First-principles data

## intermetallic LaAuZnGa2 (space group I-4m2)
vdW-DF3-opt1 results
mean atomic volume: 19.8 Å3/atom

## indium sulfide In3S (space group R-3m)
DFT-r2SCAN results
remark: doubtful
ab-plane unscreened plasma frequency: 5.691 eV

## Rh (space group I4/mmm)
WC results
mean atomic volume: 14.0 Å3/atom
observed: Rh (Fm-3m): volume = 13.75 Å³/atom (diffraction)

## CaTlSbBr2Cl4 (space group C2), +3% uniaxial strain along [001], other dimensions held
DFT-PBEsol results
strain energy Es: 1.303 meV per atom
uniaxial tensile stress (negative in compression): 0.409 GPa

## hafnium zirconium ruthenium antimonide HfZrRu2Sb2 (space group P-4m2), +2.4% uniaxial strain along [110], other dimensions held
HSEsol results
density of states N(E) averaged over approximately EF ± 0.2 eV: 1.015 states/eV per atom
strain energy Es: 8.442 meV per atom
uniaxial tensile stress (negative in compression): 5.500 GPa

## Sr2ZnO2I2 (space group C2/m)
DFT-r2SCAN results
static εr: 11.3

## Ti2Pt2S3Se5 (space group Pm), +2.25% uniaxial strain along [001], other dimensions held
HSE06+D3(BJ) results
remark: doubtful
theoretical band-gap energy: 0.24 eV

## tungsten nitride WN2 (space group P-6m2), +2.4% biaxial strain in the (10-10) plane, other dimensions held
DFT-HSE06 results
theoretical band-gap energy: 1.40 eV

## InAl2B2N5 (space group Imm2)
DFT-HSE06 results
theoretical min. direct gap: 3.521 eV

## Fe5Ni (space group P4/mmm), -3% uniaxial strain along [001]
DFT (LDA) results
remark: not the ground state
density of states N(E) averaged over approximately EF ± 0.2 eV: 1.016 states/eV per atom
spin polarization near the Fermi level: -29.74 %
maximum site-projected spin moment: 2.507 μB

## intermetallic MgPdZn2 (space group I4/mmm)
DFT-PBEsol results
bulk modulus B0: 108 GPa

## calcium silver copper arsenide Ca2AgCuAs2 (space group P-6m2)
DFT-HSE06 results
remark: doubtful
average electron effective mass: 0.06 m_0

## intermetallic MgMn2Au2Sn (space group Imm2)
DFT-r2SCAN results
remark: not the ground state
average nearest-neighbor distance around Au (CN = 6): 2.707 Å

## Cs2PuBr3Cl3 (space group P1)
TM results
remark: doubtful: it includes the strain energy of another functional's geometry
E_form: -2.01 eV atom⁻¹

## Al2PSb (space group R3m), at 3 GPa
PET-MAD-S 1.6+D3(BJ) (machine-learned potential) results
mean atomic volume: 23.4 Å3/atom

## intermetallic MgGaBi (space group F-43m)
WC results
remark: without LO-TO splitting
highest Γ-point phonon frequency: 224 cm⁻¹

## tin sulfide SnS (space group Cmc2_1), -3% biaxial strain in the (001) plane
MS0 results
theoretical min. direct gap: 1.388 eV
observed: unstrained SnS (alpha-SnS, orthorhombic Pnma): smallest direct gap = 1.3 eV (single crystal, 300 K, spectroscopic ellipsometry)

## Ti2SnS2Se4 (space group P3m1), on the lattice of Hf2SnS2Se4
rev-vdW-DF2 results
remark: doubtful: the gap is so narrow that the bands may be crossed or inverted
theoretical min. direct gap: 0.157 eV

## In5GaP5As (space group P3m1), -2% biaxial strain in the (11-20) plane
DFT-HSE06 results
theoretical band-gap energy: 0.91 eV

## Hf2Nb2In (space group I4/mmm)
PET-OMat-S (machine-learned potential) results
bulk modulus B0: 119 GPa

## iron boride FeB2 (space group Pmmn), on the lattice of RuB2
DFT-PBEsol results
remark: without LO-TO splitting
highest Γ-point phonon frequency: 717 cm⁻¹

## CdHg3S3Se (space group R3m)
SevenNet-0 (machine-learned potential) results
E_form: -0.27 eV atom⁻¹

## Cd2Zn4S5Se (space group R3m)
PET-OMAD-S (machine-learned potential) results
mean atomic volume: 21.5 Å3/atom

## In5N2PSb2 (space group Imm2)
DFT-r2SCAN results
mass per unit volume: 6.071 g/cc
average nearest-neighbor distance ⟨dNN⟩: 2.379 Å
lattice parameter along the a axis: 4.048 Å
lattice constant b: 20.82 Å
c: 5.689 Å
average nearest-neighbor distance around Sb (CN = 4): 2.774 Å

## C2BiSbO6 (space group R3m)
MACE-MPA-0+D3(BJ) (machine-learned potential) results
mean atomic volume: 13.5 Å3/atom

## orthorhombic B19 TiNi
DFT-PBEsol results
remark: doubtful: it relaxed to a cell whose proportions differ from the given one's by over 8%
mean atomic volume: 13.0 Å3/atom
observed: TiNi (P21/m): volume = 13.73 Å³/atom (diffraction)

## K (space group Im-3m), +1% biaxial strain in the (001) plane
DFT-HSE06 results
density of states N(E) averaged over approximately EF ± 0.2 eV: 0.656 states/eV per atom
average Fermi velocity: 9.628 10⁵ m/s

## sodium strontium tin bromide Na2SrSnBr6 (space group R3)
DFT-PBEsol results
theoretical band-gap energy: 3.36 eV

## potassium rubidium bromide K3RbBr4 (space group Cmmm)
r2SCAN+D4 results
mean atomic volume: 37.0 Å3/atom

## intermetallic Ni3Au3Ag2 (space group Fmm2)
AM05 results
remark: doubtful
magnetic moment: 0.11 μB/atom

## 2H-WTe2 (space group P6_3/mmc)
GW (G0W0 from r2SCAN) results
theoretical min. direct gap: 1.350 eV

## hexagonal GaS, +2.25% uniaxial strain along [0001]
rev-vdW-DF2 results
lowest Γ-point phonon frequency excluding acoustic modes (imaginary reported as negative): 29.51 cm⁻¹
lattice thermal conductivity (κxx + κyy + κzz)/3 at 300 K: 21.81 W/(m K)
phonon thermal conductivity perpendicular to the c-axis at 300 K: 32.11 W/(m K)
c-axis κ_lat at 300 K: 1.208 W/(m K)
isotropic average of the lattice thermal conductivity tensor at 300 K in the absence of isotopic disorder: 23.30 W/(m K)
observed: unstrained GaS (P63/mmc): thermal conductivity = 10 W/(m K) (single crystal, in the basal plane, 295 K, steady-state heat flow)